{"formula": "TaRuRhTi", "sg": "P4mm", "xc": "r2SCAN", "density [g/cm³]": 11.89, "mean distance to the nearest neighbour [Å]": 2.652, "lattice constant a [Å]": 2.978, "lattice constant c [Å]": 6.818, "mean distance from the Ti site to its 8 nearest neighbours [Å]": 2.621}
{"formula": "wurtzite ZnTe", "sg": "P63mc", "case": "at 3 GPa", "measured": "ZnTe (P63mc): band gap 2.3 eV (nanostructure, micro-photoluminescence of single nanowires at room temperature)", "xc": "GLLB-SC", "computed band gap [eV]": 2.51}
{"formula": "α-GeTe", "sg": "R3m", "measured": "GeTe (Fm-3m): volume 27.16 Å³/atom (diffraction)", "xc": "PW91", "volume [Å³/atom]": 28.0}
{"formula": "α-titanium", "case": "+1.5% equibiaxial strain in (0001)", "xc": "revPBE", "density of states within about 0.2 eV of the Fermi level [states/eV per atom]": 1.052, "mean Fermi velocity [10⁵ m/s]": 2.790}
{"formula": "wurtzite ZnO", "sg": "P63mc", "case": "at 8 GPa", "measured": "ZnO (P63mc) at ambient pressure: band gap 3.4 eV", "xc": "r2SCAN", "computed band gap [eV]": 1.31}
{"formula": "WMoC", "sg": "R3m", "xc": "PBEsol", "elastic Debye temperature [K]": 473.6}
{"formula": "ZrTiN", "sg": "Pmn2₁", "xc": "PBE", "density of states within about 0.2 eV of the Fermi level [states/eV per atom]": 0.499}
{"formula": "AlB2-type magnesium diboride", "measured": "bulk modulus 147.2 GPa", "xc": "PBEsol", "bulk modulus [GPa]": 154}
{"formula": "WAlC₂", "sg": "P3m1", "xc": "PBEsol", "bulk modulus [GPa]": 190}
{"formula": "MgPb₃Se₄", "sg": "Pm3̄m", "xc": "PBEsol", "volume [Å³/atom]": 26.8}
{"formula": "zinc-blende InAs", "sg": "F-43m", "measured": "band gap 0.36 eV (zincblende, 300 K, direct)", "xc": "HSEsol", "computed band gap [eV]": 0.32}
{"formula": "ordered Mg₀.₂₅Zn₀.₇₅Se", "sg": "I4̄2m", "xc": "HSE06@PBE", "computed band gap [eV]": 2.62}